{"formula": "CoPtAl2", "sg": "R3, No. 146", "xc": "DFT (PBEsol)", "cell volume per atom [Å^3/atom]": 13.2}
{"formula": "BaLuCuFeO5", "sg": "P4mm", "case": "+0.75% uniaxial strain along [110]", "xc": "MACE-MPA-0 (machine-learned potential)", "remark": "not the ground state", "cell volume per atom [Å^3/atom]": 13.5, "observed": "unstrained BaLuCuFeO5 (P4mm): volume 12.58 Å³/atom (diffraction)"}
{"formula": "La4Au3Ag", "sg": "Pmm2", "xc": "hybrid DFT (HSE06)", "cell volume per atom [Å^3/atom]": 28.2}
{"formula": "ZrSnPtSe6", "sg": "P3m1", "xc": "DFT (LDA)", "cell volume per atom [Å^3/atom]": 22.5}
{"formula": "carbon disulfide", "sg": "Pnma, No. 62", "xc": "r2SCAN+D3(BJ)", "cell volume per atom [Å^3/atom]": 26.0}
{"formula": "In3Ga3P2As4", "sg": "P3m1, No. 156", "case": "(11-20) plane strained biaxially by +1.6%", "xc": "DFT (r2SCAN)", "cell volume per atom [Å^3/atom]": 25.2}
{"formula": "Rh2CoAl2", "sg": "I4/mmm", "xc": "DFT (r2SCAN)", "cell volume per atom [Å^3/atom]": 13.5}
{"formula": "Ir7Ni", "sg": "Fm-3m, No. 225", "xc": "SevenNet-0 (machine-learned potential)", "cell volume per atom [Å^3/atom]": 14.3}